Computed values

compound & symmetry & system & functional & remark & volume [A^3/atom] & measured \\
\hline
orthorhombic tridymite (silicon dioxide) & C222$_{1}$ & - & non-SCC DFTB (tight binding) & - & 14 & volume = 15.08 Å³/atom (diffraction) \\
ordered BaZr$_{0.5}$Ti$_{0.5}$O$_{3}$ & P4/mmm & (001) biaxial strain, ε = +1.5% & rigid-ion Morse (force field) & - & 14 & - \\
ordered Hf$_{0.5}$Zr$_{0.5}$N & R-3m & (0001) biaxial strain, ε = -0.75% & PW91 & - & 12 & - \\
ordered ZnS$_{0.5}$Te$_{0.5}$ & P3m1 & - & DFT (LDA) & - & 23 & - \\
zirconium molybdenum nitride ZrMoN$_{2}$ & P-3m1 & ordering with P-3m1 symmetry, 25% of pairs unlike & PET-OMAD-S (machine-learned potential) & - & 11 & - \\
GeSi$_{2}$N$_{4}$ & P2$_{1}$/m & +0.5% [001] uniaxial strain & DFT-PBE & - & 11 & - \\
Sc3AlO6 & R3 & - & SevenNet-0 (machine-learned potential) & - & 11 & - \\
intermetallic Mn$_{3}$Co$_{3}$Pt$_{2}$ & P4mm & -1.2% [110] uniaxial strain & PET-OMat-S (machine-learned potential) & not the ground state & 13 & - \\
PbF2 & Fm-3m & +1.5% biaxial strain in the (111) plane & PET-OMAD-S (machine-learned potential) & - & 17 & unstrained PbF2 (Fm-3m): volume = 18.02 Å³/atom (diffraction) \\
hcp Pd & P63/mmc & - & DFT-PBE & - & 15 & Pd (Fm-3m): volume = 14.71 Å³/atom (diffraction) \\
ordered SnS$_{1.25}$Se$_{0.75}$ & Cm & under an applied pressure of 2 GPa & MACE-MPA-0+D3(BJ) (machine-learned potential) & - & 22 & - \\
yttrium silver antimonide YAgSb$_{2}$ & P4/nmm & - & DFT-PBEsol & - & 23 & - \\